Simulation summary

Crystal; Space group; Case; Functional; Remark; Result; observed
monoclinic Cu2SiS3; Cc; -; r2SCAN; -; "vertical energy gap from the conduction band edge to the next band up 0.62 eV; minimum energy spacing between the highest and second-highest valence bands near the band edge 0.06 eV; hole effective mass in the lightest direction 0.68 m_e; mh* along the heaviest direction 2.82 m_e; abs(Ev↑ − Ev↓) 0.00 eV; energy separation between the highest and second-highest valence bands at the VBM k-point 0.13 eV"; -
Ti₂CO; I4₁/amd; neutral missing oxygen atom; r2SCAN; -; change in net magnetic moment per vacancy 0.00 μ_B; -
Ga₂Co₅Fe; P4/mmm; elements: metals; r2SCAN; -; lowest antisite pair formation energy 0.03 eV; -
Zr₄SiN₂H; Cmcm; -; r2SCAN; -; volume 14 Å3/atom; -
BeO; P42/mnm; -; HSE06 with spin-orbit coupling where it matters, averaged at 300 K, over all directions; -; direction-averaged hole mass from HSE06 1.53 m_e; -
ZnPdSc; P6̄2m; (101̄0) face; r2SCAN; -; specific surface energy 1.4 J/m2; -
InCd₂CuSe₄; Cm; (001) face; r2SCAN+rVV10; -; specific surface energy 0.5 J/m2; -
AlCuO₂; R3̄m; non-spin-polarized; r2SCAN; -; volume 9 Å3/atom; AlCuO2 (R-3m): volume = 10.04 Å³/atom (diffraction)
SrGe₂P₂; P4₂mc; -; HSE06; -; "computed direct band gap 1.17 eV; computed band gap in the presence of spin-orbit coupling 1.08 eV"; -
La₅Si₃; P6₃/mcm; (101̄0) face; LDA; -; specific surface energy 1.0 J/m2; -
TaOs2; I41/amd; -; PBEsol; -; E_f -0.2 eV/atom; -
InFe₃; Pm3̄m; -; r2SCAN; -; E_f 0.1 eV/atom; -
GaMoO4; I41md; -; r2SCAN+U; -; volume 11 Å3/atom; -
Hf3GeO8; I-42m; -; r2SCAN+rVV10; -; compression modulus 235 GPa; -
AlFe; P4/mmm; (102) face; r2SCAN; -; electron work function 4.4 eV; -
SnCdCu₂Te₃Se; Cm; (001) face; r2SCAN+rVV10; may be polar; specific surface energy 0.7 J/m2; -
Zn2Ga2O5; R3m; -; r2SCAN; -; magnetization M 0.0 μ_B/atom; -
InCu₅Pt₆; P2/m; -; r2SCAN; -; "modulus of rigidity 62 GPa; Young's modulus of elasticity 170 GPa"; -
Rh₅Sr₂B₄; Fmmm; -; r2SCAN; -; computed band gap 0.0 eV; -
GaTa₂N; P6₃/mmc; single ruthenium impurity atom; r2SCAN; -; "enthalpy of solution of Ru 0.63 eV; solution enthalpy ΔH_sol of Ru at the solid solubility limit 1.89 eV; Ru solute misfit volume ΔV 1.5 Å3"; -
beta-GaS; P6₃/mmc; -; optB86b-vdW; -; magnetization M 0.0 μ_B/atom; -
V₈C₇; P4₃32; single copper impurity atom; r2SCAN; -; "enthalpy of solution of Cu 2.67 eV; solution enthalpy ΔH_sol of Cu at the solid solubility limit 2.67 eV; Cu solute misfit volume ΔV 0.3 Å3; heat of solution at saturation minus that from the element 0.00 eV"; -
Ba2ZnN2; I4/mmm; O on N's site; a hydrogen-like model (on r2SCAN+rVV10's band mass); a hydrogen-like estimate; "donor transition level below the conduction band minimum 0.01 eV; depth of the defect's deepest level from the nearer band edge 0.01 eV"; -
AlTmS₃; Ama2; -; HSE06+D3; 4f levels left out; "computed direct band gap 3.22 eV; computed band gap in the presence of spin-orbit coupling 3.20 eV"; -
luzonite-type In3GaAs4; P-43m; interstitial Cd; the study of a defect (r2SCAN+rVV10, against HSE06's band edges); -; "ΔHf of the defect at EF = E_VBM + Eg/2 in its most favorable growth limit 1.39 eV; interstitial formation energy at mid-gap (elemental reference) 1.39 eV"; -
In₃Pt₇; C2/m; -; r2SCAN; -; volume 16 Å3/atom; -
GaPt₅Mn₂; Pbam; -; r2SCAN; -; volume 15 Å3/atom; -
ZrBaTe₃; Pnma; (101) face; r2SCAN; may be polar; specific surface energy 0.5 J/m2; -
Zn₂MgTe₃; Cc; (010) face; RPBE; relaxed again to a volume 9% larger than its try's; DFT (RPBE) adsorption energy for C* 5.28 eV; -
ordered In₀.₁₂₅Ga₀.₈₇₅NbO₄; Cm; (201̄) face; r2SCAN; -; specific surface energy 0.7 J/m2; -
LaCu9Zn2; I41/amd; (210) surface; RPBE; -; "DFT (RPBE) adsorption energy for H* -0.282 eV; RPBE-calculated adsorption energy E_ads for CO -0.62 eV; ΔE(*H) − ΔE(*CO) (GGA-RPBE) 0.34 eV"; -
ordered Sr₀.₈Ca₀.₂O; I4/m; (001) face; the study of adsorption in HSE06 (starting from r2SCAN's structures); -; HSE06 ΔE_ads(F) 0.80 eV; -